Within r²SCAN, D019 Al3Gd is found to have a largest atomic moment of 7.15 μB, a magnetisation of 0.00 T, a size of the spin polarisation at Fermi level of 0.0 % and a lead of parallel spins over the best other order of -24 meV per magnetic atom.
Ni12Fe11TiO32 [R32] was studied in r²SCAN+U (remark: the magnetic order is undecided), where its largest atomic moment equals 3.93 μB, its magnetisation equals 0.12 T and its lead of parallel spins over the best other order equals -143 meV per magnetic atom.
Within GGA-PBE, Fe5Rh9Sn5 [I-4] is found to have a largest atomic moment of 3.11 μB, a magnetisation of 0.73 T, a size of the spin polarisation at Fermi level of 44 % and a lead of parallel spins over the best other order of 61 meV per magnetic atom.
B8GdY [Cmmm] was studied in r²SCAN, where its largest atomic moment equals 6.99 μB, its magnetisation equals 0.00 T, its size of the spin polarisation at Fermi level equals 0.0 % and its lead of parallel spins over the best other order equals -16 meV per magnetic atom.
Within r²SCAN+U+rVV10, Cl13Cs3W2Zn2 [Cm] is found to have a largest atomic moment of 1.76 μB, a magnetisation of 0.00 T and a lead of parallel spins over the best other order of -98.7 meV per magnetic atom.
YCo4B4 [P42/nmc] was studied in r²SCAN, where its largest atomic moment equals 0.68 μB, its magnetisation equals 0.34 T, its size of the spin polarisation at Fermi level equals 51 % and its lead of parallel spins over the best other order equals 7.7 meV per magnetic atom.
Experimentally, Mn2O3 (Pbca) has an ordered moment of 3.1 μB (for Mn, 2 K, neutron powder diffraction). Within GGA-PBE, Mn2O3 [R-3] is found to have a largest atomic moment of 3.66 μB, a magnetisation of 0.00 T and a lead of parallel spins over the best other order of -112 meV per magnetic atom.
Within r²SCAN+rVV10, Mn2PN3 [P31] is found to have a largest atomic moment of 3.98 μB and a magnetisation of 1.72 T.
B2LaMn2 [I4/mmm] was studied in GGA-PBE, where its largest atomic moment equals 1.47 μB, its magnetisation equals 0.50 T, its size of the spin polarisation at Fermi level equals 14 % and its lead of parallel spins over the best other order equals 22.5 meV per magnetic atom.
Within r²SCAN, Lu7Pt3 [P63mc] is found to have a largest atomic moment of 0.15 μB, a magnetisation of 0.08 T, a size of the spin polarisation at Fermi level of 35 % and a lead of parallel spins over the best other order of 25 meV per magnetic atom.
KV2SiO6 [Cc] was studied in r²SCAN+U, where its largest atomic moment equals 1.50 μB, its magnetisation equals 0.28 T and its lead of parallel spins over the best other order equals 11 meV per magnetic atom.
Within r²SCAN+U, Na3VCl6 [P21/c] (remark: the magnetic order is undecided) is found to have a largest atomic moment of 1.76 μB, a magnetisation of 0.10 T and a lead of parallel spins over the best other order of 0.0 meV per magnetic atom.
F7Zr2 [P21/m] was studied in GGA-PBE, where its largest atomic moment equals 0.31 μB, its magnetisation equals 0.00 T and its lead of parallel spins over the best other order equals -5 meV per magnetic atom.
Ba3Mn2O8 [R-3m] was studied in r²SCAN+U, where its largest atomic moment equals 1.53 μB, its magnetisation equals 0.00 T and its lead of parallel spins over the best other order equals -2 meV per magnetic atom.
Within r²SCAN, Br6ClRb2W [I41/amd] is found to have a largest atomic moment of 0.69 μB, a magnetisation of 0.03 T and a lead of parallel spins over the best other order of 7 meV per magnetic atom.
Within r²SCAN+U+rVV10, CrHfF6 [I4/mmm] is found to have a largest atomic moment of 3.16 μB, a magnetisation of 0.00 T and a lead of parallel spins over the best other order of -1 meV per magnetic atom.